Simulation summary

WFeNi$_{6}$ (P4/mmm) / DFT-PBEsol / volume 11 Å³ per atom
In$_{2}$SSe$_{2}$ (R3m) / rVV10 / volume 25 Å³ per atom
Ba$_{2}$BiSbO$_{2}$Te$_{3}$ (Cm) / DFT-PBEsol / volume 29 Å³ per atom
CrP2 (P-6m2) / vdW-DF3-opt1 / volume 14 Å³ per atom
Ca$_{8}$Co (Fm$\bar{3}$m), under uniaxial strain of -0.75% in the [110] direction / PET-OMAD-S (machine-learned potential) / volume 36 Å³ per atom
W$_{3}$ZrS$_{6}$Te$_{2}$ (Imm2), under uniaxial strain of +1% in the [001] direction / r²SCAN+D3(BJ) / volume 21 Å³ per atom
perfluoronaphthalene (C$_{10}$F$_{8}$) / r²SCAN+D3(BJ) / volume 12 Å³ per atom [experiment: volume 11.76 Å³/atom (100 K, diffraction)]
SrN6 (P21/m), +1.5% uniaxial strain along [100] / OFR2 / volume 14 Å³ per atom
Ag2AuAl (P4/mmm) / DFT-r2SCAN / volume 17 Å³ per atom
AgCrF$_{5}$ (Immm), opposite spins on successive (001) layers / DFT-PBEsol / volume 14 Å³ per atom
PuIr$_{3}$B$_{2}$ (P6/mmm), biaxial ε$_{∥}$ = +0.8%, (0001) plane / DFT-r2SCAN / volume 14 Å³ per atom
VBBiO (P4/nmm) / DFT-r2SCAN / volume 16 Å³ per atom